Simulation summary

* SnSTe in P63mc, -1% uniaxial strain along [1-100]: r²SCAN+D3(BJ) lattice constant a 3.872 Å, lattice constant c 12.43 Å, density 5.688 g/cm³, mean distance to the nearest neighbour 2.719 Å, shortest distance from Te to its first shell of neighbours 2.882 Å, longest distance from Te to its first shell of neighbours 2.884 Å
* rhombohedral Al₂InN₄Sc in R-3m: r²SCAN lattice constant a 3.057 Å, lattice constant c 30.07 Å, density 5.520 g/cm³, mean distance to the nearest neighbour 2.127 Å, shortest distance from Al to its first shell of neighbours 2.083 Å, longest distance from Al to its first shell of neighbours 2.093 Å
* tetragonal Cs₃RbTe₂ in P-4m2, (001)-plane biaxial strain: -0.75%: r²SCAN lattice constant a 6.226 Å, lattice constant c 8.930 Å, density 3.547 g/cm³, mean distance to the nearest neighbour 3.820 Å, shortest distance from Rb to its first shell of neighbours 3.799 Å, longest distance from Rb to its first shell of neighbours 3.799 Å
* AlB2-type TaB2 in P6/mmm: r²SCAN lattice constant a 3.088 Å, lattice constant c 3.311 Å, density 12.30 g/cm³, mean distance to the nearest neighbour 1.999 Å, shortest distance from Ta to its first shell of neighbours 2.433 Å, longest distance from Ta to its first shell of neighbours 2.433 Å; vs measured: a = 3.098, c = 3.225 Å (C32 (AlB2 type)), density 12.6 g/cm³ (298 K)
* monoclinic CdO₂S₂Zn₃ in C2: r²SCAN lattice constant a 11.13 Å, lattice constant b 5.051 Å, lattice constant c 5.134 Å, density 5.145 g/cm³, mean distance to the nearest neighbour 2.095 Å, β of the conventional cell 115.2 °
* Al2PAs in Pmc21, +0.5% uniaxial strain along [100]: r²SCAN lattice constant a 3.953 Å, lattice constant b 6.798 Å, lattice constant c 6.458 Å, density 3.059 g/cm³, mean distance to the nearest neighbour 2.393 Å, shortest distance from P to its first shell of neighbours 2.370 Å
* H2CdO2 in Cm, +2% biaxial strain in the (001) plane: r²SCAN lattice constant a 6.707 Å, lattice constant b 10.43 Å, lattice constant c 3.410 Å, density 4.805 g/cm³, mean distance to the nearest neighbour 1.231 Å, shortest distance from Cd to its first shell of neighbours 2.264 Å; vs measured: H2CdO2 (Cm): b = 10.223 Å (X-ray diffraction, on the paper's own axes); unstrained H2CdO2 (γ, monoclinic Im, Cm): density 4.908 g/cm³ (powder, X-ray density)
* zinc-blende GeSi, (111)-plane biaxial strain: +1.5%: r²SCAN lattice constant a 5.590 Å, density 3.831 g/cm³, mean distance to the nearest neighbour 2.403 Å, shortest distance from Ge to its first shell of neighbours 2.403 Å, longest distance from Ge to its first shell of neighbours 2.426 Å, strain normal to the (111) plane -0.505 %
* Pb3Sn3S2Se4 in P-3m1, +0.75% uniaxial strain along [1-100]: r²SCAN lattice constant a 4.285 Å, lattice constant c 20.86 Å, density 6.831 g/cm³, mean distance to the nearest neighbour 3.000 Å, shortest distance from Pb to its first shell of neighbours 2.989 Å, longest distance from Pb to its first shell of neighbours 3.084 Å
* monoclinic As₂Bi₆La₃Sb in C2/m, (010)-plane biaxial strain: +1%: r²SCAN lattice constant a 12.71 Å, lattice constant b 6.581 Å, lattice constant c 8.577 Å, density 9.071 g/cm³, mean distance to the nearest neighbour 3.252 Å, shortest distance from As to its first shell of neighbours 3.193 Å
* hexagonal Ca₂GeSiZn₂ in P-6m2: PBEsol lattice constant a 4.217 Å, lattice constant c 8.043 Å, density 4.178 g/cm³, mean distance to the nearest neighbour 2.673 Å
* orthorhombic TiSiO₄ (titanium orthosilicate) in Cmmm: r²SCAN lattice constant a 6.223 Å, lattice constant b 6.292 Å, lattice constant c 2.794 Å, density 4.249 g/cm³, mean distance to the nearest neighbour 1.822 Å, shortest distance from O to its first shell of neighbours 1.799 Å
* rhombohedral As₂Ga₂In₅P₅ in R3m, (0001)-plane biaxial strain: +1.5%: HSE06 lattice constant a 4.189 Å, lattice constant c 70.40 Å, density 4.741 g/cm³, mean distance to the nearest neighbour 2.501 Å, shortest distance from As to its first shell of neighbours 2.536 Å, longest distance from As to its first shell of neighbours 2.647 Å
* SrCaRu2Ge2 in P4mm: r²SCAN lattice constant a 4.351 Å, lattice constant c 6.961 Å, density 5.985 g/cm³, mean distance to the nearest neighbour 2.677 Å
* Sn2GeSi2 in R-3m: r²SCAN lattice constant a 4.182 Å, lattice constant c 51.93 Å, density 4.640 g/cm³, mean distance to the nearest neighbour 2.499 Å
* RbLi2Sb in R3m: PBEsol lattice constant a 4.787 Å, lattice constant c 19.11 Å, density 2.905 g/cm³, mean distance to the nearest neighbour 2.893 Å
* monoclinic BaMgPdZn in Cm: r²SCAN lattice constant a 8.038 Å, lattice constant b 4.641 Å, lattice constant c 6.277 Å, density 5.225 g/cm³, mean distance to the nearest neighbour 2.811 Å, mean distance from Zn to its 6 nearest neighbours 2.756 Å
* LaAuS2 in C2/m: r²SCAN lattice constant a 7.546 Å, lattice constant b 4.602 Å, lattice constant c 7.145 Å, density 5.821 g/cm³, mean distance to the nearest neighbour 2.444 Å, β of the conventional cell 113.1 °
* tetragonal Cu₄FeS₄ in I-42m, at p = 3 GPa: r²SCAN lattice constant a 5.277 Å, lattice constant c 10.41 Å, density 5.020 g/cm³, mean distance to the nearest neighbour 2.264 Å, shortest distance from Cu to its first shell of neighbours 2.257 Å, longest distance from Cu to its first shell of neighbours 2.281 Å
* tetragonal GaMoNbSc in P4mm: r²SCAN lattice constant a 3.344 Å, lattice constant c 6.287 Å, density 7.170 g/cm³, mean distance to the nearest neighbour 2.794 Å, shortest distance from Mo to its first shell of neighbours 2.720 Å, longest distance from Mo to its first shell of neighbours 2.919 Å
* K2PdH2 in I4/mmm: r²SCAN lattice constant a 4.099 Å, lattice constant c 12.29 Å, density 3.002 g/cm³, mean distance to the nearest neighbour 2.132 Å, mean distance from K to its 5 nearest neighbours 2.877 Å
* monoclinic Ga₄Sn in C2/m: PBEsol lattice constant a 7.771 Å, lattice constant b 4.314 Å, lattice constant c 6.368 Å, density 6.393 g/cm³, mean distance to the nearest neighbour 2.663 Å, β of the conventional cell 104.6 °
* WNi6Zn in P4/mmm, +2% biaxial strain in the (001) plane: r²SCAN lattice constant a 3.646 Å, lattice constant c 6.890 Å, density 10.90 g/cm³, mean distance to the nearest neighbour 2.504 Å, shortest distance from Ni to its first shell of neighbours 2.500 Å, longest distance from Ni to its first shell of neighbours 2.578 Å
* monteponite (cadmium(II) oxide): r²SCAN lattice constant a 4.706 Å, density 8.184 g/cm³, mean distance to the nearest neighbour 2.353 Å, shortest distance from O to its first shell of neighbours 2.353 Å, longest distance from O to its first shell of neighbours 2.353 Å; vs measured: a = 4.69 Å, density 8150 kg/m³ (cubic, 298 K)